VCo (space group P4/mmm) by GGA-PBEsol → average volume per atom 11.3 Å³/atom
Cu2NdGe2 (space group I4/mmm) by HSE → average volume per atom 17.6 Å³/atom
ordered NbSe1.75S0.25 (space group P3m1) by r2SCAN+D3(BJ) → average volume per atom 21.6 Å³/atom
ZnRuBa2N (space group P4/mmm) by GGA-PBEsol → average volume per atom 24.1 Å³/atom
Ga2InB2As5 (space group R3m) by GGA-PBEsol → average volume per atom 19.9 Å³/atom
Cd6Se3STe2 (space group C2) by r²SCAN → average volume per atom 30.2 Å³/atom
MoW5 (space group P-3m1) by r²SCAN → average volume per atom 15.9 Å³/atom
Co4RhNb (space group F-43m) by r2SCAN+rVV10 → average volume per atom 12.3 Å³/atom
SnS (space group Cmc21) by r2SCAN+rVV10 → average volume per atom 24.7 Å³/atom; vs experimental value: SnS (Pnma): volume = 24.19 Å³/atom (diffraction)
CoMnFe2Sr2Si4 (space group C222) by GGA-PBEsol → average volume per atom 16.3 Å³/atom
SeTe2 (space group P1), +1% biaxial strain in the (001) plane by HSE06+D3 → average volume per atom 33.3 Å³/atom
ordered Sr0.5Ca0.5Cl (space group R-3m) by optB86b-vdW → average volume per atom 36.3 Å³/atom
Ge2Si3C2 (space group R3m), at 4 GPa by HSE → average volume per atom 14.4 Å³/atom
BiAuRb2 (space group Cmcm) by r2SCAN+SOC → average volume per atom 39.6 Å³/atom
Hf4CN3 (space group Pmmm) by LDA → average volume per atom 11.4 Å³/atom
W3Ti (space group Fm-3m) by HSE → average volume per atom 15.7 Å³/atom
ordered Sc0.5In0.5N (space group Pmmm) by PET-OMAD-S (machine-learned potential) → average volume per atom 11.9 Å³/atom
chalcopyrite MgSiP2 (space group I-42d), +1% uniaxial strain along [100] by PET-OMat-S (machine-learned potential) → average volume per atom 21.2 Å³/atom; vs experimental value: unstrained MgSiP2 (I-42d): volume = 20.65 Å³/atom (diffraction)
ordered Cs0.5K0.5NaTe (space group P4mm) by vdW-DF2 → average volume per atom 40.1 Å³/atom
InAg2Ca (space group Fm-3m), at 1.5 GPa by LDA → average volume per atom 19.5 Å³/atom
BaSiN2 (space group I-42d), +1.6% biaxial strain in the (110) plane by BLYP → average volume per atom 15.7 Å³/atom; vs experimental value: unstrained BaSiN2 (Cmce): volume = 15.09 Å³/atom (150 K, diffraction)
FeSi-type CrSi by TPSS → average volume per atom 11.8 Å³/atom; vs experimental value: volume = 12.33 Å³/atom (diffraction)
SnCu4Pd (space group F-43m) by r2SCAN-L → average volume per atom 14.0 Å³/atom
ordered Na0.5Li1.5BF5 (space group C2/m), +0.5% biaxial strain in the (001) plane by HSE → average volume per atom 11.1 Å³/atom